Computed values

300 °C-grown SnS + 50% SnSe alloy (anion share 1, Tl dopant at 10^19.04 atoms/cm³) by VASP (PBEsol) (remark: an upper limit) → log10 of the compensating charge density in cm⁻³ 12
Rh$_{3}$Ru overlayer on Ru-covered Pt(111) (strain +2%) by our DFT code (PBE) → d-band center -1.91 eV, minimum energy change for swapping with a second-layer atom 0.20 eV, offset of OH above the linear scaling relation -0.18 eV, η(ORR) 1.75 V
Si with 5% Ge, doped with 10^16.1 cm⁻³ Ga, grown at 700 °C by VASP (PBEsol with hybrid band edges) (remark: an upper limit) → log10 of the compensating charge density in cm⁻³ 12
Si: silicon with 2 B added and 3 Si removed, structure 276f26 by r2SCAN → energy change from the start 0.04 eV
Li$_{3}$GaO$_{3}$ (No. 162) by r2SCAN → ρ 3.77 g/cm^3, formation energy ΔE$_{cp}$ relative to the most competing phases 165 meV/atom, cohesive energy E$_{c}$ 4.27 eV atom⁻¹
+0.5%-strained HO–Si(CH$_{2}$)–O–Si–H dimer structure by VASP (PBE, initial state) → O 1s XPS peak shift -0.17 eV, Si 2p CLS (right atom) 0.46 eV
Pb3O2Se (C2/m) by r2SCAN → net magnetization 0.00 μB/atom
HfIr$_{2}$Pt (No. 164) by r2SCAN → volume per atom 15.5 Å³ per atom
Cs$_{2}$CdS$_{2}$ (No. 139) by r2SCAN+rVV10 → ρ 3.47 g/cm^3, formation energy ΔE$_{cp}$ relative to the most competing phases 170 meV/atom, cohesive energy E$_{c}$ 2.86 eV atom⁻¹
TlBi$_{2}$CuSe$_{4}$ (No. 160) by r2SCAN → volume per atom 27.5 Å³ per atom
NaCl-type thorium mononitride, (2 1 0) surface plane by r2SCAN+rVV10 → surface formation energy 1.87 J m-2
indium oxyfluoride (InOF) (No. 166) by r2SCAN+rVV10 → volume per atom 12.9 Å³ per atom; vs experimental value: InOF (Fddd): volume = 12.48 Å³/atom (diffraction)
Al$_{4}$AsSb$_{3}$ (thickness 1.4 µm, doping 2.2e16 cm⁻³) by VASP (mBJ) → reverse breakdown voltage 42.4 V, electron ionisation threshold energy 2.79 eV, v$_{drift}$ of electrons at breakdown 0.541 10⁷ cm/s
CeZrReOs$_{3}$ (No. 164) by PBE → ρ 15.33 g/cm^3, cohesive energy E$_{c}$ 7.54 eV atom⁻¹, Fermi-level density of states 1.29 per eV per atom
NiRhSb$_{2}$Te$_{2}$ (No. 6) by r2SCAN → volume per atom 22.7 Å³ per atom
CsSiHSe (C2/m), (100) surface by r2SCAN+rVV10 → IP 3.39 eV
K$_{3}$Au$_{5}$In (No. 74), (1 0 1) surface plane, alternate slab termination by r2SCAN+rVV10 → surface formation energy 0.60 J m-2
Rb$_{2}$LiYF$_{6}$ (No. 225) by r2SCAN → net magnetization 0.00 μB/atom
PbGe3Se4 (Pm) by rev-vdW-DF2 → formation energy per atom -0.30 eV atom⁻¹
BaAlGeH (No. 156) by r2SCAN → volume per atom 21.5 Å³ per atom; vs experimental value: volume = 21.32 Å³/atom (300 K, diffraction)
Sc2In2Zr3N4 (R-3m), no spin by r2SCAN → volume per atom 14.9 Å³ per atom
GaP grown at 1000 °C (anion share 0.3) with Be at a doping level of 10^17 cm⁻³ by VASP (PBEsol with hybrid band edges) → base-10 logarithm of the hole concentration per cm³ 16.98, log10 of the compensating charge density in cm⁻³ 12.8, decimal logarithm of the solubility in atoms per cubic centimetre 20.39, dopant supersaturation -1.30 eV
K4SiO4 (C2/c) by r2SCAN → formation energy per atom -2.21 eV atom⁻¹
TbCoGe$_{2}$ (No. 63) by r2SCAN → volume per atom 17.5 Å³ per atom